Simulation summary

[MACE-MPA-0+D3(BJ) (machine-learned potential)] MgSnZn2O4 (P-42m), +1.6% uniaxial strain along [001]: strain energy = 0.440 meV per atom, stress along the uniaxial loading direction (positive for tension) = 0.658 GPa
[CHGNet 0.3.0 (machine-learned potential)] ordered SrHf0.5Ti0.5O3 (I4/m), -1% biaxial strain in the (001) plane: average volume per atom = 12.9 Å3/atom
[PBE] wurtzite GaN, -1.5% biaxial strain in the (0001) plane: electron effective mass = 0.16 m0; vs experiment: unstrained GaN (P63mc): electron mass = 0.22 m_e (300 K, experimental literature value)
[PBEsol] FeSO4 (Cmcm): average volume per atom = 11.1 Å3/atom; vs experiment: FeSO4 (Pnma): volume = 11.81 Å³/atom (293 K, diffraction)
[r2SCAN] rocksalt ZrN: DOS within ~0.2 eV of E_F = 0.309 states/eV per atom, average v_F = 10.84 10⁵ m/s
[PBE] BaPbTi2O6 (P4/mmm), -1.5% biaxial strain in the (001) plane: calculated bandgap energy = 1.82 eV
[LDA] RhCu (P-6m2): DOS within ~0.2 eV of E_F = 1.379 states/eV per atom, average v_F = 2.675 10⁵ m/s, maximum site-projected spin moment = 0.000 μB
[PBE] CaZnCl4, sheet: calculated bandgap energy = 4.08 eV